{"compound": "InGa2AlP4", "space_group": "#8", "method": "DFT-PBEsol", "cell parameter a [Å]": 14.58, "b lattice parameter [Å]": 3.915, "unit-cell edge length c [Å]": 6.777, "theoretical density [g cm⁻³]": 3.924, "average nearest-neighbor distance [Å]": 2.378, "lattice angle β of the conventional cell [degrees]": 117.6}
{"compound": "CaCrP", "space_group": "#109", "method": "DFT-PBE", "cell parameter a [Å]": 4.155, "unit-cell edge length c [Å]": 42.74}
{"compound": "WGeSi", "space_group": "#72", "system": "+2.4% [010] uniaxial strain", "method": "DFT (r2SCAN)", "cell parameter a [Å]": 7.960, "b lattice parameter [Å]": 9.490, "unit-cell edge length c [Å]": 4.608, "theoretical density [g cm⁻³]": 10.86, "average nearest-neighbor distance [Å]": 2.609, "min. Si–1NN distance [Å]": 2.609}
{"compound": "TiTa5Ru6", "space_group": "P2/m", "system": "-2% biaxial strain in the (010) plane", "method": "DFT (r2SCAN)", "cell parameter a [Å]": 5.301, "b lattice parameter [Å]": 4.452, "unit-cell edge length c [Å]": 7.792, "theoretical density [g cm⁻³]": 14.15, "average nearest-neighbor distance [Å]": 2.600, "min. Ru–1NN distance [Å]": 2.531}
{"compound": "MgZn5O6", "space_group": "#146", "system": "(0001) biaxial strain, ε = +1%", "method": "DFT-PBEsol", "cell parameter a [Å]": 5.672, "unit-cell edge length c [Å]": 15.46, "theoretical density [g cm⁻³]": 5.171, "average nearest-neighbor distance [Å]": 1.979, "min. O–1NN distance [Å]": 1.975, "first-shell O bond distance (max.) [Å]": 2.000}
{"compound": "Ge3Si3N8", "space_group": "#9", "method": "DFT-PBEsol", "cell parameter a [Å]": 8.027, "b lattice parameter [Å]": 13.83, "unit-cell edge length c [Å]": 5.776, "theoretical density [g cm⁻³]": 4.290, "average nearest-neighbor distance [Å]": 1.768, "lattice angle β of the conventional cell [degrees]": 90.12}
{"compound": "MgZnO2", "space_group": "#99", "system": "-0.75% [001] uniaxial strain", "method": "DFT-PBEsol", "cell parameter a [Å]": 3.011, "unit-cell edge length c [Å]": 12.62, "theoretical density [g cm⁻³]": 5.299, "average nearest-neighbor distance [Å]": 2.096, "min. Mg–1NN distance [Å]": 2.080, "first-shell Mg bond distance (max.) [Å]": 2.129}
{"compound": "PdCoGaAl", "space_group": "#99", "system": "at 2 GPa", "method": "DFT-PBEsol", "cell parameter a [Å]": 2.869, "unit-cell edge length c [Å]": 6.148, "theoretical density [g cm⁻³]": 8.600, "average nearest-neighbor distance [Å]": 2.497, "min. Ga–1NN distance [Å]": 2.453, "first-shell Ga bond distance (max.) [Å]": 2.869}
{"compound": "ZnHfO3", "space_group": "#161", "system": "(11-20) biaxial strain, ε = +2%", "method": "DFT-PBE", "cell parameter a [Å]": 5.390, "unit-cell edge length c [Å]": 14.75, "theoretical density [g cm⁻³]": 7.973, "average nearest-neighbor distance [Å]": 2.008, "min. Hf–1NN distance [Å]": 2.070, "first-shell Hf bond distance (max.) [Å]": 2.157}
{"compound": "Hf2RuNiSi2", "space_group": "#166", "method": "DFT (LDA)", "cell parameter a [Å]": 3.925, "unit-cell edge length c [Å]": 22.39, "theoretical density [g cm⁻³]": 9.554, "average nearest-neighbor distance [Å]": 2.483, "min. Ni–1NN distance [Å]": 2.413, "first-shell Ni bond distance (max.) [Å]": 2.556}
{"compound": "karrooite (MgTi2O5)", "system": "(001) biaxial strain, ε = +1%", "method": "DFT-PBE", "cell parameter a [Å]": 3.791, "b lattice parameter [Å]": 9.913, "unit-cell edge length c [Å]": 10.05, "theoretical density [g cm⁻³]": 3.519, "average nearest-neighbor distance [Å]": 1.910, "min. Mg–1NN distance [Å]": 2.035, "expt.": "MgTi2O5 (Cmcm): a = 3.745, b = 9.728, c = 9.99 Å (diffraction, on the paper's own axes); unstrained MgTi2O5 (Cmcm): density 3.66 g/cm³"}
{"compound": "ZnTiH6", "space_group": "R-3m", "system": "at 20 GPa", "method": "DFT-PBEsol", "cell parameter a [Å]": 3.047, "unit-cell edge length c [Å]": 15.20, "theoretical density [g cm⁻³]": 4.864, "average nearest-neighbor distance [Å]": 1.706, "average distance from the Ti site to its 14 nearest neighbors [Å]": 1.922}
{"compound": "ZnHgSSe", "space_group": "#160", "method": "DFT-PBEsol", "cell parameter a [Å]": 4.069, "unit-cell edge length c [Å]": 19.96, "theoretical density [g cm⁻³]": 6.560, "average nearest-neighbor distance [Å]": 2.404, "min. Hg–1NN distance [Å]": 2.536, "first-shell Hg bond distance (max.) [Å]": 2.632}
{"compound": "4H-Ag", "space_group": "#194", "system": "(0001) biaxial strain, ε = +2.4%", "method": "DFT-PBEsol", "cell parameter a [Å]": 2.940, "unit-cell edge length c [Å]": 9.158, "theoretical density [g cm⁻³]": 10.45, "average nearest-neighbor distance [Å]": 2.850, "min. Ag–1NN distance [Å]": 2.850, "first-shell Ag bond distance (max.) [Å]": 2.940, "expt.": "unstrained Ag (P63/mmc): a = 2.886, c = 10 Å (diffraction); unstrained Ag (phase not stated): density 10.5 g/cm³ (293 K, cubic)"}
{"compound": "NbWS4", "space_group": "#187", "system": "(0001) biaxial strain, ε = +4.5%", "method": "PBE+D3(BJ)", "cell parameter a [Å]": 3.372, "unit-cell edge length c [Å]": 11.88, "theoretical density [g cm⁻³]": 5.747, "average nearest-neighbor distance [Å]": 2.471, "min. W–1NN distance [Å]": 2.458, "first-shell W bond distance (max.) [Å]": 2.458}
{"compound": "BaCaHf2O6", "space_group": "#123", "method": "DFT-PBE", "cell parameter a [Å]": 5.886, "unit-cell edge length c [Å]": 4.157, "theoretical density [g cm⁻³]": 7.269, "average nearest-neighbor distance [Å]": 2.250, "min. O–1NN distance [Å]": 2.078, "first-shell O bond distance (max.) [Å]": 2.081}